Computed values

- xenotime YPO4 (I41/amd): r2SCAN+D3 (remark: without LO-TO splitting) top zone-centre optical mode 1064 cm⁻¹; vs lab value: highest zone-centre phonon = 1058 cm⁻¹ (Raman)
- stibnite antimony trisulfide: PET-OMAD, harmonic, on a structure that the potential relaxed and DFT didn't (remark: without LO-TO splitting) top zone-centre optical mode 318 cm⁻¹
- GaAs (gallium arsenide): HSEsol (remark: without LO-TO splitting) top zone-centre optical mode 275 cm⁻¹; vs lab value: highest zone-centre phonon = 267.5 cm⁻¹ (zone-centre TO phonon)
- orthorhombic yttrium orthoferrite: RPBE (remark: without LO-TO splitting) top zone-centre optical mode 533 cm⁻¹
- pyrophanite (manganese titanate): vdW-DF2 (remark: without LO-TO splitting) top zone-centre optical mode 608 cm⁻¹; vs lab value: highest zone-centre phonon = 684 cm⁻¹ (ilmenite, ceramic, 300 K, Raman spectroscopy)
- cubic ZrO2 (Fm-3m): HSEsol (remark: without LO-TO splitting) top zone-centre optical mode 592 cm⁻¹; vs lab value: ZrO2 (monoclinic, P21/c): highest zone-centre phonon = 753 cm⁻¹ (powder, Raman spectroscopy)
- chalcostibite copper antimony disulfide: vdW-DF-cx (remark: without LO-TO splitting) top zone-centre optical mode 340 cm⁻¹; vs lab value: CuSbS2 (chalcostibite, Pnma): highest zone-centre phonon = 335 cm⁻¹ (film, Raman)
- rhombohedral chromium tribromide: PBE0 (remark: without LO-TO splitting) top zone-centre optical mode 313 cm⁻¹; vs lab value: highest zone-centre phonon = 278 cm⁻¹ (rhombohedral BiI3 type, single crystal, Raman spectroscopy)
- Td-tungsten ditelluride: OFR2 (remark: without LO-TO splitting) top zone-centre optical mode 238 cm⁻¹
- Ba₂CuTeO₆ (C2/m): optB86b-vdW (remark: without LO-TO splitting) top zone-centre optical mode 641 cm⁻¹
- wakefieldite-(Nd) (neodymium vanadate): AM05 (remark: without LO-TO splitting) top zone-centre optical mode 879 cm⁻¹; vs lab value: highest zone-centre phonon = 871 cm⁻¹ (zircon, single crystal, 298 K, A1g, highest Raman-active mode)
- vanadium aluminum carbide MAX phase: DFT (PBEsol) (remark: without LO-TO splitting) top zone-centre optical mode 723 cm⁻¹
- Sn₄As₃ (R3̄m): revPBE+D3 (remark: without LO-TO splitting) top zone-centre optical mode 170 cm⁻¹; vs lab value: Sn4As3 (R3m): highest zone-centre phonon = 178 cm⁻¹ (single crystal, polarized Raman)
- orthorhombic aluminum tungstate: SCAN (remark: without LO-TO splitting) top zone-centre optical mode 1070 cm⁻¹
- CsCl-type thallium iodide (Pm3̄m): HSE06+D3 (remark: without LO-TO splitting) top zone-centre optical mode 39 cm⁻¹; vs lab value: zone-centre TO phonon = 52 cm⁻¹ (CsCl type)
- K₂SO₄ (potassium sulfate) (Pnma): HSE06 hybrid DFT (remark: without LO-TO splitting) top zone-centre optical mode 1193 cm⁻¹; vs lab value: highest zone-centre phonon = 1146 cm⁻¹ (powder, Raman)